[HSE06] orthorhombic Ca4N2S [Pnma, #62]: calculated smallest direct gap = 3.01 eV
[HSE06] In3AsP2 [Cc]: calculated smallest direct gap = 1.07 eV, calculated electronic band gap E_g with SOC included = 1.01 eV
[HSE06] Sr2CaMoO6 [P21/c]: calculated smallest direct gap = 3.83 eV [lab value: band gap 2.7 eV (powder, diffuse reflectance)]
[HSE06] monoclinic Ga4SnO8 [C2/m, #12]: calculated smallest direct gap = 4.09 eV
[HSE06] hexagonal CaZnOS [P63mc, #186]: calculated smallest direct gap = 4.04 eV [lab value: band gap 3.7 eV (hexagonal)]
[HSE06] MgZn4Se5 [P3m1]: calculated smallest direct gap = 2.51 eV, calculated electronic band gap E_g with SOC included = 2.37 eV
[HSE06] K2Ca(SeO3)2 [R-3m]: calculated smallest direct gap = 5.85 eV, calculated electronic band gap E_g with SOC included = 5.79 eV
[HSE06] rhombohedral HgGa4Sb4Te [R3m, #160]: calculated smallest direct gap = 0.57 eV, calculated electronic band gap E_g with SOC included = 0.30 eV
[r2SCAN] rhombohedral NaUN2 [R-3m, #166]: calculated smallest direct gap = 0.82 eV, calculated electronic band gap E_g with SOC included = 0.62 eV
[HSE06] Ca3WO6 [P21/c]: calculated smallest direct gap = 4.90 eV, calculated electronic band gap E_g with SOC included = 4.64 eV [lab value: band gap 3.6 eV (powder, diffuse reflectance)]
[HSE06] tetragonal BaTe3 [P-421m, #113]: calculated smallest direct gap = 1.60 eV, calculated electronic band gap E_g with SOC included = 1.40 eV
[HSE06] trigonal SrCa2O3 [P-3m1, #164]: calculated smallest direct gap = 5.31 eV, calculated electronic band gap E_g with SOC included = 4.99 eV
[r2SCAN] tetragonal Ag2InGaS4 [I-4, #82]: calculated smallest direct gap = 1.17 eV
[HSE06] Ca3GaAs3 [Pnma]: calculated smallest direct gap = 1.03 eV, calculated electronic band gap E_g with SOC included = 0.95 eV
[HSE06] olivine Mg2SiO4: calculated smallest direct gap = 6.70 eV [lab value: band gap 8.7 eV (forsterite, 300 K, normal-incidence specular reflectance)]
[HSE06] YBiTe3 [R3m]: calculated smallest direct gap = 1.45 eV